| Compound | Space group | Case | expt. | Theory | Remark | Result |
|---|---|---|---|---|---|---|
| CuAuSn | F-43m | neutral Sn vacancy, 24-atom cell | - | HSE06 | doubtful | near-Fermi-level density of states (DOS, window half-width ≈ 0.4 eV) 0.325 states/eV per atom |
| 3R-Lu2CCl2 | - | - | - | r2SCAN+D3(BJ) | doubtful | directional harmonic mean hole mass ⟨1/m_h*⟩⁻¹ 0.980 m₀ |
| Mg2CdZn2Te5 | I-4m2, tetragonal | (100) surface, 8.9 Å thick film | - | HSE06 | - | computed smallest direct gap 2.647 eV |
| In5S7 | C2/m | (110) surface, 10.8 Å film | - | PBEsol | - | workfunction 5.29 eV |
| MnCo3PtNi3 | Pmm2 | Al substituting for Co (next to 4 Co, 2 Mn, 4 Ni and 2 Pt), 1 in 12 | - | PBEsol | - | a 3.517 angstrom; cell parameter along the b axis 3.576 angstrom; unit-cell edge length c 7.201 angstrom; mean distance between the dopant and its 12 nearest neighbours 2.550 angstrom; per-atom volume change ΔV/V_0 0.702 % |
| Mg2IrZn2 | C2/c, monoclinic | (001) surface, 6.6 Å thick film | - | PBEsol | - | computed band-gap energy 0.00 eV |
| ScMoCr4 | F-43m, cubic | cobalt atom occupying a chromium lattice site, Co doping level: 6.25% | - | rMS-RPBEl | - | near-Fermi-level density of states (DOS, window half-width ≈ 0.4 eV) 0.887 states/eV per atom |
| Sr3PtSn3 | P-1, triclinic | neutral interstitial nitrogen, 28-atom host supercell | - | optB88-vdW | - | near-Fermi-level density of states (DOS, window half-width ≈ 0.4 eV) 0.443 states/eV per atom |
| PtSbTe | P213 | Cu substituting for Pt, 1 in 8 | - | PBEsol | - | substitution energy 0.97 eV |
| Ge3SiC4 | P-6m2 | neutral Ge vacancy (site 2 of 2), 32-atom cell | - | r2SCAN0 | doubtful: the moment doesn't fit the electron count, so bands are partly filled on this k-mesh | computed widest DOS gap near the Fermi level E_F 0.344 eV; computed occupied-unoccupied gap 0.000 eV; net magnetic moment of the simulation cell (spin only) 1.5 μ_B; largest on-site spin moment 0.406 μ_B |
| LiGaPb2O6 | P-31m, trigonal | (10-10) surface, 4.7 Å thick film | - | PBEsol | - | valence band maximum below the vacuum level 5.95 eV |
| Cd8Se5Te3 | P3m1 | neutral Cd vacancy (site 2 of 8), 48-atom cell | - | WC | doubtful | net magnetic moment of the simulation cell (spin only) 0.396 μ_B; largest on-site spin moment 0.095 μ_B |
| ZrIrAs | P31m, trigonal | neutral arsenic vacancy (next to 6 Ir and 3 Zr), 27-atom simulation cell, with respect to the elemental phases | - | r2SCAN | - | energy of formation -0.25 eV |
| TaVMo | P4/nmm, tetragonal | (100) surface, 4.7 Å thick film | - | r2SCAN+SOC | - | near-Fermi-level density of states (DOS, window half-width ≈ 0.2 eV) 0.971 states/eV per atom |
| Cu2ZnSnO4 | C2/m, monoclinic | neutral zinc on the tin site, 32-atom simulation cell, with respect to the elemental phases | - | PBEsol | - | energy of formation 1.87 eV |
| Pb2Cd2S3Te | Pm | neutral Te-on-S antisite (site 2 of 3), 32-atom cell | - | r2SCAN | - | mean radial displacement of the defect's first coordination shell (positive outward) 0.224 angstrom; maximum displacement of a host atom from its unrelaxed position 0.254 angstrom |
| Sc3ZnGa3Ge2 | P-62m, hexagonal | (10-10) surface, 5.9 Å thick film | - | PET-OMat-S (machine-learned potential) | - | surface energy γ 0.93 J/m^2 |
| Pd2P | Cmc21, orthorhombic | (110) surface, 7.9 Å thick film | - | BEEF-vdW | doubtful: it includes the strain energy of another functional's geometry | surface energy γ 1.07 J/m^2 |
| Sr2Mg4SnGe3 | C222, orthorhombic | calcium atom occupying a strontium lattice site, on 1 of 6 sublattice sites | - | r2SCAN | - | a 6.479 angstrom; cell parameter along the b axis 6.508 angstrom; unit-cell edge length c 11.49 angstrom; mean distance between the dopant and its 16 nearest neighbours 3.573 angstrom; per-atom volume change ΔV/V_0 -0.748 % |
| Cd7ZnSeTe7 | Cm | S substituting for Te (site 3 of 7), 1 in 21 | - | HSE06 | - | computed widest DOS gap near the Fermi level E_F 1.243 eV; computed occupied-unoccupied gap 1.243 eV |
| Na4TiO4 | P-1 | neutral O vacancy (site 3 of 4), 36-atom cell, from the pure elements | - | HSE06 | doubtful: it includes the strain energy of another functional's geometry | energy of formation 5.75 eV |
| Cd2Ge2PAs3 | C2, monoclinic | - | - | PET-OMat-S (machine-learned potential) | - | V/N 25.5 Å3/atom |
| Cu3Sn | P63/mmc, hexagonal | germanium atom occupying a copper lattice site, on 1 of 18 sublattice sites | - | r2SCAN | - | a 5.620 angstrom; unit-cell edge length c 4.223 angstrom; mean distance between the dopant and its 12 nearest neighbours 2.790 angstrom; per-atom volume change ΔV/V_0 2.855 % |
| IrAg2Zn8 | Immm, orthorhombic | - | - | PBEsol | - | V/N 14.6 Å3/atom |
| ZrIn2Al | I4/mmm | (100) surface, 6.2 Å film | - | HSE06 | - | workfunction 4.21 eV |
| Ag4CuAl3 | P2/m | (110) surface, 4.9 Å film | - | PBEsol | doubtful: the cells may differ in a second way, such as a distortion that only some of them made, so their differences needn't come from the stated change | surface energy γ 0.88 J/m^2 |
| KTlTe2 | I4/mcm, tetragonal | - | - | PET-OMat-S (machine-learned potential) | - | V/N 37.1 Å3/atom |
| CaLaInGa | F-43m, cubic | (110) surface, 10.7 Å thick film | - | rVV10 | doubtful | near-Fermi-level density of states (DOS, window half-width ≈ 0.2 eV) 0.758 states/eV per atom |
| TaRuRhGa | I-4m2, tetragonal | (100) surface, 6.2 Å thick film | - | r2SCAN | - | workfunction 4.56 eV |
| MAX-phase Ti2GaN | - | - | a = 3 Å, density = 5.75 g/cm³ (hexagonal, calculated from lattice parameters) | r2SCAN | - | a 2.997 angstrom; unit-cell edge length c 13.25 angstrom; D_calc 5.781 g/cm^3; mean NN distance 2.252 angstrom; minimum distance between any two atoms 2.080 angstrom |
| MnSn4TeSe4 | I4/m, tetragonal | - | - | HSE06 | doubtful: it includes the strain energy of another functional's geometry | energy relative to the composition-weighted average of MnSn4Te5 and MnSn4Se5 in their I4 forms 10.14 meV/atom |
| La5Ag4Al | P4/mmm | Tl substituting for Al, 1 in 4 | - | r2SCAN | - | near-Fermi-level density of states (DOS, window half-width ≈ 0.4 eV) 0.944 states/eV per atom |